Ba2La2AgAuSe2Te4 [Amm2] by DFT-PBEsol → polycrystalline transverse sound velocity 1.871 km/s, Debye characteristic temperature from elastic data 198.2 K
chalcostibite CuS2Sb, ε = -2.4% along [010], all other strain components zero by RS-DDH → calculated electronic band gap 1.53 eV; vs lab value: CuS2Sb (Pnma): optical gap = 1.5 eV (surface oxidised to antimony oxide, optical measurements)
Cs2O2S2W [C2/c], -2.25% biaxial strain in (001), no Poisson relaxation by DD-RSH-CAM+SOC → calculated minimum direct band gap 5.168 eV
NaRhS2 [R-3m] by DFT-PBEsol → lowest zone-center optical phonon frequency (negative if imaginary) -88.21 cm^-1
AlSb by optB88-vdW (remark: without LO-TO splitting) → highest phonon wavenumber at q = 0 (without LO–TO splitting) 307 cm^-1; vs lab value: highest zone-centre phonon = 319 cm⁻¹ (infrared reststrahlen reflectivity)
HKO2Se [P21/m] by MGGAC (remark: doubtful) → hole effective mass (harmonic mean over directions) 2.681 m0
AgInPdSc [F-43m] by DFT-r2SCAN → volume per atom 18.2 Å³ per atom
Pt2S3SeTaTe2 [Cm] by HSE06+D3(BJ) → volume per atom 20.1 Å³ per atom
K2Na2MgZn3P4 [Fmm2] by DFT-r2SCAN → electron effective mass 0.19 m0
TaMoSe2Te2 [P3m1], -1.6% biaxial strain in the (0001) plane by r2SCAN+rVV10 (remark: without LO-TO splitting) → highest phonon wavenumber at q = 0 (without LO–TO splitting) 319 cm^-1
AlCNZr3 [P-3m1] by WC (remark: doubtful: it includes the strain energy of another functional's geometry) → formation energy per atom -1.13 eV atom⁻¹
BaMgO8Si2Sr2 [P-3m1] by r2SCAN+rVV10 → calculated minimum direct band gap 5.916 eV